Formula; Symmetry; Case; Functional; Remark; Result; experimental value
CuGaHf₂; #225; copper-site cobalt (Co_{Cu}), 25% Co; r2SCAN; doubtful: the run may have ended in a false, metastable or unconverged electronic or spin state; "lattice constant a 6.518 Å; mean distance from the doped site to its 8 nearest neighbours 2.778 Å; change in volume per atom 0.050 %"; -
Al₄Co₂Sc₃; #174; aluminum-site gallium (Ga_{Al}) (8-fold site), 1 in 12; r2SCAN; -; "lattice constant a 7.252 Å; lattice constant c 3.234 Å; mean distance from the doped site to its 2 nearest neighbours 2.476 Å; change in volume per atom -0.264 %"; -
ordered W₀.₅Mo₀.₅S₀.₂₅Se₁.₇₅; #156; -; r2SCAN+D3(BJ); -; "lattice constant a 3.284 Å; lattice constant c 25.90 Å"; -
BaLa₂O₆Sn; #14; tin-site titanium (Ti_{Sn}), 1 in 4; HSE06; -; "lattice constant a 5.803 Å; lattice constant b 6.317 Å; lattice constant c 10.46 Å; mean distance from the doped site to its 6 nearest neighbours 2.001 Å; change in volume per atom -1.322 %"; -
As₂CaGa₂O₇; #155; oxygen-site sulfur (S_{O}) (2-fold site), 14.3% S; HSE06; -; "lattice constant a 5.203 Å; lattice constant c 25.98 Å; mean distance from the doped site to its 2 nearest neighbours 2.227 Å; change in volume per atom 10.07 %"; -
Al₃In₃P₅Sb; #6; aluminum-site iron (Fe_{Al}) (site 3 of 3), 1 in 6; r2SCAN; -; "lattice constant a 5.847 Å; lattice constant b 4.003 Å; lattice constant c 12.33 Å; mean distance from the doped site to its 4 nearest neighbours 2.381 Å; change in volume per atom -0.600 %"; -
pyrite-type GeN₂; -; nitrogen-site chlorine (Cl_{N}), 12.5% Cl; HSE06; -; "lattice constant a 4.869 Å; mean distance from the doped site to its nearest neighbour 2.220 Å; change in volume per atom 14.33 %"; -
Fe₃Ni₂Pt; #51; -; PBEsol; -; "lattice constant a 3.635 Å; lattice constant b 3.624 Å; lattice constant c 10.65 Å; density 11.37 g/cm³; mean distance to the nearest neighbour 2.498 Å; shortest distance between two atoms 2.463 Å"; -
AlF₄Na; #63; -; r2SCAN; -; "lattice constant a 3.615 Å; lattice constant b 14.88 Å; lattice constant c 5.238 Å; density 2.970 g/cm³; mean distance to the nearest neighbour 1.877 Å; shortest distance between two atoms 1.777 Å"; a = 3.612, b = 14.947, c = 5.262 Å (diffraction, on the paper's own axes)
Sc2Pt2In; P4/mbm; -; r2SCAN; -; "lattice constant a 7.548 Å; lattice constant c 3.342 Å; density 10.38 g/cm³; mean distance to the nearest neighbour 2.772 Å; shortest distance between two atoms 2.727 Å"; -
BaF₅IPb₂; #129; lead-site tin (Sn_{Pb}) (4-fold site), 1 in 8; r2SCAN; -; "lattice constant a 6.021 Å; lattice constant c 10.04 Å; mean distance from the doped site to its 4 nearest neighbours 2.237 Å; change in volume per atom -0.624 %"; -
Al2Te2BrI; Cm; As substituting for Te (site 1 of 2), 1 in 12; r2SCAN+D3(BJ); -; "lattice constant a 15.41 Å; lattice constant b 4.094 Å; lattice constant c 7.314 Å; mean distance from the doped site to its 3 nearest neighbours 2.439 Å; change in volume per atom -1.996 %"; -
ordered In₀.₇₅Al₀.₂₅P₀.₆₂₅Sb₀.₃₇₅; #6; -; r2SCAN; -; "lattice constant a 7.397 Å; lattice constant b 4.267 Å; lattice constant c 14.21 Å"; -
Ba2PdAu3Zn4; P-4m2; -; r2SCAN; -; "lattice constant a 4.659 Å; lattice constant c 10.23 Å"; -
FeGeSc; #129; -; PBEsol; -; "lattice constant a 3.744 Å; lattice constant c 6.617 Å"; -
ZrTiNb2N4; P3m1; S substituting for N (next to 3 Nb and 3 Ti), 1 in 16; r2SCAN; -; "lattice constant a 3.039 Å; lattice constant c 11.04 Å; mean distance from the doped site to its 6 nearest neighbours 2.358 Å; change in volume per atom 3.146 %"; -
ordered AlP₀.₂₅As₀.₅Sb₀.₂₅; #121; -; HSE06; -; "lattice constant a 5.754 Å; lattice constant c 11.46 Å; density 3.593 g/cm³; mean distance to the nearest neighbour 2.438 Å; shortest distance between two atoms 2.385 Å"; -
SrIrZnO5; C2/c; -; r2SCAN; -; "lattice constant a 6.670 Å; lattice constant b 9.375 Å; lattice constant c 7.292 Å"; -
wolframite-type InVO4; P2/c; Ge substituting for In, 1 in 4; HSE06; -; "lattice constant a 4.685 Å; lattice constant b 5.751 Å; lattice constant c 4.839 Å; mean distance from the doped site to its 6 nearest neighbours 2.089 Å; change in volume per atom -0.384 %"; -
Zn2SSe; Pm; -; r2SCAN; -; "lattice constant a 6.770 Å; lattice constant b 3.908 Å; lattice constant c 9.567 Å"; -
ilmenite-type LiNbO₃; #148; niobium-site lanthanum (La_{Nb}), 1 in 8; PBEsol; -; "lattice constant a 5.338 Å; lattice constant c 14.25 Å; mean distance from the doped site to its 6 nearest neighbours 2.474 Å; change in volume per atom 4.023 %"; -
FeRbS₂; #12; sulfur-site tellurium (Te_{S}) (2-fold site), 1 in 20; PBEsol; -; "lattice constant a 8.542 Å; lattice constant b 11.43 Å; lattice constant c 5.186 Å; mean distance from the doped site to its 2 nearest neighbours 2.501 Å; change in volume per atom 1.906 %"; -
O₂Ru; #12; -; r2SCAN; -; "lattice constant a 13.93 Å; lattice constant b 3.094 Å; lattice constant c 4.647 Å; density 6.633 g/cm³; mean distance to the nearest neighbour 1.935 Å; β of the conventional cell 93.74 °"; O2Ru (tetragonal, P42/mnm): density = 6.97 g/cm³ (relative density)
As₄CoNi₃Y₂; #21; nickel-site iron (Fe_{Ni}) (5-fold site), 1 in 9; r2SCAN; doubtful; "lattice constant a 5.798 Å; lattice constant b 5.789 Å; lattice constant c 9.466 Å; mean distance from the doped site to its 5 nearest neighbours 2.315 Å; change in volume per atom -0.136 %"; -